First-principles data

formula	space group	case	functional	remark	result	measured
delta-molybdenum mononitride	P6_3mc, no. 186	-2% uniaxial strain along [1-100]	PET-MAD-S 1.6 (machine-learned potential)	doubtful: the cells may differ in a second way, such as a distortion that only some of them made, so their differences needn't come from the stated change	energy relative to the unstrained cell -6.039 meV/atom; uniaxial stress, positive in tension -5.745 GPa	-
anti-Ruddlesden-Popper Ba4Sb2O	I4/mmm	+3% uniaxial strain along [110]	r2SCAN	-	volume 37.1 Å³ per atom	unstrained Ba4Sb2O (I4/mmm): volume = 33.55 Å³/atom (diffraction)
PbFe4Si3	R3, no. 146	-	PET-OMat-S (machine-learned potential)	-	elastic constant C44 52.79 GPa	-
Fe4Co3Ni	I4/mmm	+1.2% biaxial strain in the (100) plane	PBE	-	net moment 2.14 μB per atom	-
B3PSb2	P3m1, no. 156	-1% biaxial strain in the (0001) plane	r2SCAN	-	mean electron mass 0.33 electron masses	-
GeAs2STe3	-	sheet	LDA	doubtful	electron affinity 4.88 eV	-
CdSnO3 (cadmium metastannate)	Cm, no. 8	-	PBE	-	volume 13.1 Å³ per atom	-
Li4OS	P-43m, no. 215	-	PBEsol	-	lowest optical phonon at the zone centre (negative if imaginary) 16.55 cm⁻¹	-
AlTa3Co8	P3m1	-	MACE-MPA-0 (machine-learned potential)	without LO-TO splitting	top optical phonon 328 cm⁻¹	-
rutile SnO2	P42/mnm	-0.75% biaxial strain in the (110) plane	PBEsol	-	calculated smallest direct gap 1.023 eV	unstrained SnO2 (P42/mnm): band gap = 3.5 eV (approximate)
Ga8Se7S	P3m1	at 0.5 GPa	PBE0@PBE	-	calculated smallest direct gap 2.144 eV	-
GaAl2In5Se8	C2, no. 5	-	PET-OMat-S (machine-learned potential)	-	energy of formation -0.56 eV per atom	-